* NiPtF6 [R-3], +1.5% biaxial strain in the (0001) plane: LDA+U maximum site-projected spin moment 1.713 μB
* GaAl2NAs2 [#156], constrained to the Al2GaNP2 lattice: DFT-PBEsol ⟨d_NN⟩ 2.133 Å, average distance from the As site to its 4 nearest neighbors 2.329 Å
* CoFe3B4 [#44], uniaxial strain ∥ [100]: -0.5%: SCAN mean atomic volume 7.8 Å^3/atom
* KHfPBr2 [P-6m2]: DFT-r2SCAN bulk modulus 42 GPa
* SiPBr [Ima2], on the lattice of SiPI: PBE+D3(BJ) ⟨d_NN⟩ 2.272 Å, average distance from the Br site to its 2 nearest neighbors 2.496 Å
* HgZnS2 [P63mc]: Stillinger-Weber (force field) mean atomic volume 22.3 Å^3/atom
* TaTi2NbSi8 [Amm2]: DFT (LDA) electronic DOS in a window of about ±0.4 eV centered on the Fermi energy 0.411 states/eV per atom
* ordered WSe1.5Te0.5 [#164]: PBE+D3(BJ) calculated electronic band gap 0.45 eV
* ordered In0.75Ga0.125Al0.125N [#156], +3% (0001) biaxial strain: GFN1-xTB (tight binding) strain energy 13.02 meV per atom, average in-plane stress (σ_xx + σ_yy)/2 (tensile > 0) 4.189 GPa
* ordered Ta0.5Nb0.5Co3 [#187], uniaxial strain ∥ [11-20]: -0.75%: PET-OMat-S (machine-learned potential) mean atomic volume 12.0 Å^3/atom
* boron antimonide (BSb), 2D slab: r²SCAN+rVV10 E_vac − E_CBM 4.23 eV
* WHfCSi [R3m]: MACE-MPA-0 (machine-learned potential) min. optical phonon freq. at Γ (imag. as negative) 97.74 cm⁻¹
* ordered Mg0.5Hg0.5F2 [#65], +1.6% biaxial strain parallel to (100), zero out-of-plane strain: DFT-PBE (remark: without LO-TO splitting) maximum zone-center phonon frequency (no LO-TO splitting) 434 cm⁻¹
* iron (Fe) [#139], -1% (001) biaxial strain: MACE-MPA-0 (machine-learned potential) mean atomic volume 10.2 Å^3/atom; vs measured: unstrained Fe (Im-3m): volume 11.78 Å³/atom (298 K, diffraction)
* ordered GaTe0.5Se0.5 [#187], uniaxial strain ∥ [11-20]: -2.4%: GW (G0W0@PBE) calculated lowest direct bandgap 1.087 eV; vs measured: GaTe0.5Se0.5 (alloy, monoclinic, C2/m): band gap 1.8 eV (nanostructure, photoluminescence)
* ZnAgPt2 [#123]: DFT-PBE electronic DOS in a window of about ±0.2 eV centered on the Fermi energy 0.341 states/eV per atom, mean carrier speed at the Fermi energy 9.123 10⁵ m/s, G_Hill 50.00 GPa, modulus of elasticity (Hill average) 136.1 GPa, elastic modulus C11 263.5 GPa, elastic modulus C12 93.22 GPa
* LuAlLa2O6 [#6]: DFT-PBE enthalpy of formation -3.35 eV per atom
* ordered WS0.25Se1.75 [#156]: HSE06@PBE calculated electronic band gap 1.29 eV
* cubic Ba2BiTaO6 [Fm-3m], +1.5% uniaxial strain along [001]: DFT-PBE (remark: without LO-TO splitting) maximum zone-center phonon frequency (no LO-TO splitting) 770 cm⁻¹
* tetragonal strontium magnesium tungstate, uniaxial strain ∥ [001]: +0.8%: DFT-PBEsol (remark: doubtful) hole effective mass m_h* harmonically averaged over directions 2.005 m₀
* HfRuP [P-62m], -3% biaxial strain in the (11-20) plane, other dimensions held: PET-MAD-S 1.6 (machine-learned potential) strain energy 40.59 meV per atom, average in-plane stress (σ_xx + σ_yy)/2 (tensile > 0) -15.82 GPa
* Y3Si6N11 [#100]: DFT-PBEsol hole effective mass m_h* harmonically averaged over directions 1.548 m₀
* Al2CS [#160], uniaxial strain ∥ [1-100]: +0.5%: DFT-PBE (remark: without LO-TO splitting) maximum zone-center phonon frequency (no LO-TO splitting) 718 cm⁻¹
* In2Cd3SiO8 [#8]: MACE-MPA-0 (machine-learned potential) mean atomic volume 13.6 Å^3/atom
* TiSiO4 [C2], +1.5% biaxial strain in the (001) plane, other dimensions held: WC average in-plane stress (σ_xx + σ_yy)/2 (tensile > 0) 3.475 GPa
* Ga3Co [#136]: SevenNet-l3i5 (machine-learned potential) mean atomic volume 16.0 Å^3/atom; vs measured: volume 15.64 Å³/atom (diffraction)
* AlIn6As4Sb3 [#160], -1% (0001) biaxial strain: DFT-PBE a 4.429 Å, lattice constant c 77.15 Å, D_calc 5.250 g/cc, ⟨d_NN⟩ 2.691 Å, shortest As–X distance (X in the first shell) 2.667 Å, first-shell As bond distance (max.) 2.701 Å
* LuYO3 [#194], uniaxial strain ∥ [0001]: -2.4%: PBE0@PBE calculated electronic band gap 5.76 eV
* Co5RhW2 [#38], +3% biaxial strain parallel to (100), zero out-of-plane strain: DFT-PBEsol ⟨d_NN⟩ 2.531 Å, shortest W–X distance (X in the first shell) 2.522 Å, first-shell W bond distance (max.) 2.746 Å
* Hf4CN3 [#65], constrained to the Ti4CN3 lattice: DFT-PBEsol electronic DOS in a window of about ±0.2 eV centered on the Fermi energy 0.206 states/eV per atom
* InSc2YN4 [#119]: PET-MAD-S 1.6+D3(BJ) (machine-learned potential) E − E(I4/mmm ordering) -14.26 meV per atom
* NiAs-type MoN [P63/mmc]: DFT (LDA) electronic DOS in a window of about ±0.2 eV centered on the Fermi energy 0.470 states/eV per atom, mean carrier speed at the Fermi energy 6.926 10⁵ m/s